Ni5Zn (space group Cmmm)
functional: DFT (r2SCAN)
volume: 10.8 Å³/atom

87R-silicon carbide, +0.8% biaxial strain in the (0001) plane
functional: DFT-PBEsol
volume: 10.5 Å³/atom
observed: unstrained SiC (R3m): volume 10.36 Å³/atom (diffraction)

CaGeS2O8 (space group R-3m)
functional: DFT-PBEsol
volume: 12.2 Å³/atom

EuLi2GeS4 (space group I-42m), +1.5% biaxial strain in the (100) plane
functional: DFT-PBEsol
volume: 20.0 Å³/atom

AlCo2Sc2 (space group Immm)
functional: hybrid DFT (HSE06)
volume: 15.5 Å³/atom

TaTi3 (space group I4/mmm)
functional: OFR2
volume: 17.2 Å³/atom

Ti3MoAl2 (space group P4/mmm)
functional: DFT (r2SCAN)
volume: 16.1 Å³/atom

aluminum telluride (Al2Te3) (space group Imm2)
functional: DFT (r2SCAN)
volume: 32.7 Å³/atom

Sn2MgPbSe4 (space group Cmmm)
functional: HSEsol
volume: 25.2 Å³/atom

Ga3Al3Mn2 (space group P2/m)
functional: PET-OMat-S (machine-learned potential)
volume: 14.4 Å³/atom

Mg6Si2NF (space group Fm-3m), -1.6% biaxial strain in the (111) plane
functional: DFT-PBEsol
volume: 15.2 Å³/atom

Ga2InB3As6 (space group P3m1)
functional: DFT (r2SCAN)
volume: 18.9 Å³/atom

PdCoSi4 (space group P4/mmm)
functional: DFT (LDA)
volume: 13.8 Å³/atom

ZnSbP (space group P3m1)
functional: DFT (LDA)
volume: 19.3 Å³/atom

Co8Fe2WNb (space group P-4m2)
functional: DFT-PBEsol
volume: 11.4 Å³/atom

PtVMo2Se8 (space group P2/m), at 2 GPa
functional: GFN1-xTB (tight binding)
remark: doubtful: it relaxed to a cell whose proportions differ from the given one's by over 8%
volume: 18.7 Å³/atom